Simulation summary

With DFT-PBE, we obtain for zirconium trialuminide (space group Pm3̄m, No. 221) (on the lattice of RhAl3) (remark: without LO-TO splitting) a maximum zone-center phonon frequency (no LO-TO splitting) of 421 cm-1.
With PET-OMat-S (machine-learned potential), we obtain for Ba₂PbSb₂ (space group Cmc2₁, No. 36) (remark: without LO-TO splitting) a maximum zone-center phonon frequency (no LO-TO splitting) of 125 cm-1.
With MACE-MPA-0 (machine-learned potential), we obtain for AuGaSe₂ (space group P3m1, No. 156) (remark: without LO-TO splitting) a maximum zone-center phonon frequency (no LO-TO splitting) of 229 cm-1.
In experiments on Sn (β-Sn, I41/amd) at ambient pressure, the highest zone-centre phonon is 132.5 cm⁻¹ (Γ5 mode, neutron scattering). Calculations on hcp elemental tin (space group P6₃/mmc, No. 194) (at 1.5 GPa) with BLYP (remark: without LO-TO splitting) yield a maximum zone-center phonon frequency (no LO-TO splitting) of 76 cm-1.
Calculations on NbGa3 (space group I4/mmm) with PET-MAD-S 1.6 (machine-learned potential) (remark: without LO-TO splitting) yield a maximum zone-center phonon frequency (no LO-TO splitting) of 243 cm-1.
Calculations on TaP2VO10 (space group Amm2) with CHGNet 0.3.0 (machine-learned potential) (remark: without LO-TO splitting) yield a maximum zone-center phonon frequency (no LO-TO splitting) of 1212 cm-1.
Calculations on GeSi₂C₃ (space group I4̄m2, No. 119) (on the lattice of PbSi2C3) with DFT-PBEsol (remark: without LO-TO splitting) yield a maximum zone-center phonon frequency (no LO-TO splitting) of 717 cm-1.
With MACE-MPA-0 (machine-learned potential), we obtain for LaAgBiSb (space group P4/nmm, No. 129) (remark: without LO-TO splitting) a maximum zone-center phonon frequency (no LO-TO splitting) of 123 cm-1.
With DFT-PBEsol, we obtain for L10 FeNi (space group P4/mmm) (remark: without LO-TO splitting) a maximum zone-center phonon frequency (no LO-TO splitting) of 300 cm-1.
Experimentally, unstrained WSe2 (P63/mmc) has a highest zone-centre phonon of 310 cm⁻¹ (resonant Raman scattering). With PET-OMat-S+D3(BJ) (machine-learned potential), we obtain for 2H-tungsten(IV) selenide (+1.2% biaxial strain in the (0001) plane) (remark: without LO-TO splitting) a maximum zone-center phonon frequency (no LO-TO splitting) of 302 cm-1.
With PET-OMat-S (machine-learned potential), we obtain for TaPt₂Si₃ (space group Pmc2₁, No. 26) (remark: without LO-TO splitting) a maximum zone-center phonon frequency (no LO-TO splitting) of 390 cm-1.
Calculations on CaCdGeP₂ (space group P6₃mc, No. 186) (+2% uniaxial strain along [11-20]) with SevenNet-l3i5 (machine-learned potential) (remark: without LO-TO splitting) yield a maximum zone-center phonon frequency (no LO-TO splitting) of 264 cm-1.
Calculations on ordered Sn₀.₃₇₅Si₀.₆₂₅ (space group P4̄3m, No. 215) with GFN1-xTB (tight binding) (remark: without LO-TO splitting) yield a maximum zone-center phonon frequency (no LO-TO splitting) of 437 cm-1.
With WC, we obtain for ordered InSb₀.₅As₀.₅ (space group P4̄m2, No. 115) (remark: without LO-TO splitting) a maximum zone-center phonon frequency (no LO-TO splitting) of 203 cm-1.
Experiment gives unstrained BP (zinc blende, F-43m) a highest zone-centre phonon of 794 cm⁻¹ (300 K, Raman scattering). Calculations on zinc-blende BP (space group F-43m) (+2.25% biaxial strain in the (001) plane) with DFT-PBE (remark: without LO-TO splitting) yield a maximum zone-center phonon frequency (no LO-TO splitting) of 774 cm-1.
With DFT-PBEsol, we obtain for TiRuNiAl (space group P4mm, No. 99) (remark: without LO-TO splitting) a maximum zone-center phonon frequency (no LO-TO splitting) of 411 cm-1.
With PBE+D3(BJ)-ATM, we obtain for scandium orthophosphate (space group I4̄, No. 82) (on the lattice of AlPO4) (remark: without LO-TO splitting) a maximum zone-center phonon frequency (no LO-TO splitting) of 996 cm-1.
When InN (F-43m) is measured, the highest zone-centre phonon is 457 cm⁻¹ (film, Raman scattering). With TPSS, we obtain for B1 indium(III) nitride (at 6 GPa) (remark: without LO-TO splitting) a maximum zone-center phonon frequency (no LO-TO splitting) of 320 cm-1.
With MACE-MPA-0 (machine-learned potential), we obtain for CdMn₅Se₆ (space group C2/m, No. 12) (remark: not the ground state; without LO-TO splitting) a maximum zone-center phonon frequency (no LO-TO splitting) of 180 cm-1.
Calculations on ordered In₀.₅Al₀.₅Sb (space group P3m1, No. 156) (+2% uniaxial strain along [11-20], other dimensions held) with PET-OMAD-S (machine-learned potential) (remark: without LO-TO splitting) yield a maximum zone-center phonon frequency (no LO-TO splitting) of 293 cm-1.
With SevenNet-0 (machine-learned potential), we obtain for IrCu₅ (space group C2/m, No. 12) (remark: without LO-TO splitting) a maximum zone-center phonon frequency (no LO-TO splitting) of 247 cm-1.
With PET-OMat-S (machine-learned potential), we obtain for ordered AgMg₀.₅Hg₀.₅AsS₃ (space group P1, No. 1) (remark: without LO-TO splitting) a maximum zone-center phonon frequency (no LO-TO splitting) of 361 cm-1.
Calculations on Sn₂GeGa (space group Cm, No. 8) with PET-MAD-S 1.6 (machine-learned potential) (remark: without LO-TO splitting) yield a maximum zone-center phonon frequency (no LO-TO splitting) of 166 cm-1.
With PET-OMAD-S (machine-learned potential), we obtain for ZrTi₅N₆ (space group C2/m, No. 12) (remark: without LO-TO splitting) a maximum zone-center phonon frequency (no LO-TO splitting) of 618 cm-1.
With non-SCC DFTB+LJ (tight binding), we obtain for a sheet of molybdenum(IV) sulfide (+1.5% biaxial strain in its plane) (remark: without LO-TO splitting) a maximum zone-center phonon frequency (no LO-TO splitting) of 713 cm-1.
In experiments on unstrained Ba2YNbO6 (Fm-3m), the highest zone-centre phonon is 806 cm⁻¹ (powder, Raman). Calculations on cubic double perovskite barium yttrium niobate (+3.6% shear strain between [110] and [001]) with DFT-PBEsol (remark: without LO-TO splitting) yield a maximum zone-center phonon frequency (no LO-TO splitting) of 804 cm-1.
Measurements on unstrained ZnSe (zinc blende, F-43m) find a highest zone-centre phonon of 205 cm⁻¹ (powder, 300 K, Raman scattering). Calculations on wurtzite zinc(II) selenide (-1.2% biaxial strain in the (10-10) plane) with PET-OMAD-S (machine-learned potential) (remark: without LO-TO splitting) yield a maximum zone-center phonon frequency (no LO-TO splitting) of 222 cm-1.
Calculations on tin(IV) nitride (space group I4̄3d, No. 220) with PET-OMat-S (machine-learned potential) (remark: without LO-TO splitting) yield a maximum zone-center phonon frequency (no LO-TO splitting) of 681 cm-1.
Calculations on Ga2AlN3 (space group P3m1) with DFT-PBEsol (remark: without LO-TO splitting) yield a maximum zone-center phonon frequency (no LO-TO splitting) of 746 cm-1.
Calculations on In3GaP4 (space group Cmmm) with DFT (r2SCAN) (remark: without LO-TO splitting) yield a maximum zone-center phonon frequency (no LO-TO splitting) of 290 cm-1.
Calculations on ordered Cd₀.₅Hg₀.₅S (space group P3m1, No. 156) with DFT (LDA) (remark: without LO-TO splitting) yield a maximum zone-center phonon frequency (no LO-TO splitting) of 310 cm-1.
In the lab, AlN (F-43m) shows a highest zone-centre phonon of 646 cm⁻¹ (film, infrared spectroscopic ellipsometry). Calculations on wurtzite aluminium nitride (on the lattice of GaN) with DFT-PBEsol (remark: without LO-TO splitting) yield a maximum zone-center phonon frequency (no LO-TO splitting) of 651 cm-1.